Crystal & Space group & Case & measured & Method & Remark & Result \\
\hline
ordered Mg$_{0.25}$Zn$_{0.75}$O & No. 156 & under uniaxial strain of +1.5% in the [0001] direction & Mg0.25Zn0.75O (alloy, P63mc): band gap = 3.83 eV (film, optical absorption) & HSE06 & - & calculated smallest valence-to-conduction band gap at the same k-point 2.880 eV \\
ordered Cs$_{0.5}$K$_{0.5}$Cl & No. 166 & fixed CsAgCl$_{2}$ cell & - & GGA-PBEsol & - & calculated smallest valence-to-conduction band gap at the same k-point 3.039 eV \\
scheelite-type strontium molybdate & No. 88 & +3% equibiaxial strain in (100) & - & DD-RSH-CAM & - & calculated smallest valence-to-conduction band gap at the same k-point 7.091 eV \\
GaIn$_{2}$BP$_{4}$ & No. 6 & - & - & WC & - & calculated smallest valence-to-conduction band gap at the same k-point 0.467 eV \\
tin(IV) selenide & No. 166 & - & SnSe2 (P-3m1): smallest direct gap = 1.62 eV (optical measurement) & HSE06 & - & calculated smallest valence-to-conduction band gap at the same k-point 1.272 eV \\
Hg2Zn3S5 & R3m & +1% uniaxial strain along [11-20] & - & r²SCAN & - & calculated smallest valence-to-conduction band gap at the same k-point 0.934 eV \\
CoI$_{3}$ & No. 148 & at 4.5 GPa & - & r²SCAN+rVV10 & - & calculated smallest valence-to-conduction band gap at the same k-point 0.964 eV \\
boron monoselenide & No. 166 & -0.8% equibiaxial strain in (0001) & - & DD-r²SCANH & doubtful: the cell may not be fully relaxed & calculated smallest valence-to-conduction band gap at the same k-point 4.208 eV \\
InAsS$_{3}$ & No. 12 & fixed InSbS$_{3}$ cell & - & r²SCAN+D3(BJ) & - & calculated smallest valence-to-conduction band gap at the same k-point 1.333 eV \\
sodium calcium hafnium telluride Na2CaHfTe4 & #10 & - & - & revM11 & - & calculated smallest valence-to-conduction band gap at the same k-point 5.282 eV \\
LaBiAl$_{2}$O$_{6}$ & No. 146 & +3% equibiaxial strain in (0001) & - & CAM-B3LYP+SOC & - & calculated smallest valence-to-conduction band gap at the same k-point 6.751 eV \\
AgLu$_{2}$AsSe$_{2}$ & No. 119 & - & - & LDA & - & calculated smallest valence-to-conduction band gap at the same k-point 1.554 eV \\
RbKHgTe & No. 216 & - & - & HSE06 & - & calculated smallest valence-to-conduction band gap at the same k-point 2.473 eV \\
CaHN & No. 62 & - & - & r²SCAN & - & calculated smallest valence-to-conduction band gap at the same k-point 2.640 eV \\
Cs3KAu2AsP & Pm & +2% biaxial strain in the (001) plane & - & TASK & - & calculated smallest valence-to-conduction band gap at the same k-point 1.856 eV \\
zinc-blende ZnS & - & +6.75% [110]/[001] shear strain & unstrained ZnS (sphalerite, F-43m): band gap = 3.6 eV & HISS & - & calculated smallest valence-to-conduction band gap at the same k-point 3.670 eV; elastic strain energy 14.58 meV per atom; τ$_{shear}$ 3.538 GPa \\